When tetragonal Ba3ZnP2S(110) surface in P4/mmm, No. 123 (9.9 Å film) is calculated with HSE06@PBE, the ionization energy is 3.80 eV.
When a sheet of SnSSe in P3m1 (3 layers) is calculated with HSE06@PBE (remark: doubtful), the ionization energy is 6.36 eV.
We ran PBE+D3(BJ) on a two-dimensional (2D) nanosheet of hexagonal ZrSe2 in P6_3/mmc, No. 194 (1 layer) and found that its ionization energy is 6.30 eV. Experiment gives ZrSe2 (P-3m1) an ionisation energy of 6.12 eV (single crystal, (001) face, photoemission).
When a two-dimensional (2D) nanosheet of Ga3Te2Se is calculated with DFT-LDA (remark: doubtful), the ionization energy is 5.43 eV.
We ran DFT (PBEsol) on monoclinic Si3Ge(010) surface in Cc, No. 9 (6.7 Å film, hydrogen-capped) and found that its ionization energy is 4.24 eV.
When a two-dimensional (2D) nanosheet of WTe2 is calculated with r2SCAN meta-GGA, the ionization energy is 4.82 eV.
When the (001) surface of orthorhombic-I HfO2 in Pbca (15.1 Å film) is calculated with DFT (PBE), the ionization energy is 7.18 eV.
We ran DFT (PBEsol) on the (110) surface of Hg2SeTe in Pmc21 (7.7 Å film) and found that its ionization energy is 5.07 eV.
We ran DFT-LDA on monoclinic AgCuF4(001) surface in P2_1/c, No. 14 (5.3 Å film) and found that its ionization energy is 6.88 eV.
We ran PBE0@PBE on cubic MgF2(001) surface in Pa-3, No. 205 (7.5 Å film) and found that its ionization energy is 10.41 eV.
We ran HSE06@PBE on orthorhombic CdAs(001) surface in Pbca, No. 61 (4.1 Å film) and found that its ionization energy is 4.98 eV.
When cubic CaMgGe(110) surface in F-43m, No. 216 (19.2 Å film) is calculated with r2SCAN meta-GGA, the ionization energy is 3.72 eV.
We ran LAK on zinc blende GaP(110) surface (11.5 Å film) and found that its ionization energy is 5.73 eV. In the lab, the (110) surface of GaP (F-43m) shows an ionisation energy of 5.95 eV ((110) face).
We ran DFT-LDA on the (100) surface of ZrO2 in P42/nmc (5.4 Å film) and found that its ionization energy is 5.05 eV.
We ran WC on a (10-10) film of ZnTe (about 11 Å thick, with S for the outermost Te) and found that its ionization energy is 5.41 eV.
We ran r2SCAN+D3(BJ) on hexagonal SnGe(10-10) surface in P6_3mc, No. 186 (11.2 Å film, hydrogen-capped) and found that its ionization energy is 4.50 eV.
We ran PBE0@PBE on cubic BaCl2(111) surface (4.3 Å film) and found that its ionization energy is 8.41 eV.
When a two-dimensional (2D) nanosheet of rhombohedral BiSbSe2Te in R3m, No. 160 (1 layer) is calculated with SCAN, the ionization energy is 5.76 eV.
When a two-dimensional (2D) nanosheet of monoclinic BiSb3Te6 in Pm, No. 6 (2 layers) is calculated with DFT-LDA, the ionization energy is 5.03 eV.
We ran r2SCAN meta-GGA on orthorhombic TiSiO4(010) surface in Pmc2_1, No. 26 (15.3 Å film) and found that its ionization energy is 6.80 eV.
We ran DFT (PBE) on the (010) surface of SnSi3CGe3 in Cm (3.8 Å film) and found that its ionization energy is 4.89 eV.
When the (001) surface of BiS2 in C2/m (13.2 Å film) is calculated with PBE0@PBE, the ionization energy is 5.66 eV.
When rhombohedral Al5P3N2(11-20) surface in R3m, No. 160 (7.2 Å film) is calculated with HSE06 hybrid DFT, the ionization energy is 5.93 eV.
When rutile GeO2(100) surface (11.1 Å film) is calculated with HSE06@PBE, the ionization energy is 9.77 eV.
When a two-dimensional (2D) nanosheet of Bi2AsSbSe3Te3 is calculated with HSE06 hybrid DFT (remark: doubtful), the ionization energy is 5.86 eV.
We ran DFT (PBE) on monoclinic In4P2AsSb(010) surface in Cm, No. 8 (4.4 Å film) and found that its ionization energy is 5.14 eV.
When a two-dimensional (2D) nanosheet of SnSe2 is calculated with PBE+D3, the ionization energy is 6.10 eV.
When orthorhombic Si2N2O(010) surface in Cmc2_1, No. 36 (11.1 Å film) is calculated with PBE0@PBE, the ionization energy is 7.94 eV.
We ran r2SCAN meta-GGA on the (100) surface of K3AuGe4 in Pmmn (13.1 Å film) and found that its ionization energy is 3.06 eV.
When a sheet of Li4OI2 in I4/mmm (3 layers) is calculated with PBEsol+D3(BJ), the ionization energy is 6.00 eV.
When TlInS2-III(11-20) surface (9.6 Å film) is calculated with DFT (PBEsol), the ionization energy is 4.67 eV.
When the (010) surface of Hg2ZnTe3 in Imm2 (20.6 Å film) is calculated with rSCAN, the ionization energy is 5.21 eV.